Simulation summary

compound, case, functional, ionization potential (IP) [eV], lab value
zinc oxide, "(10-10) face, slab thickness = 11.4 Å", PBE, 5.79, ionisation energy 7.82 eV ((10-10) face)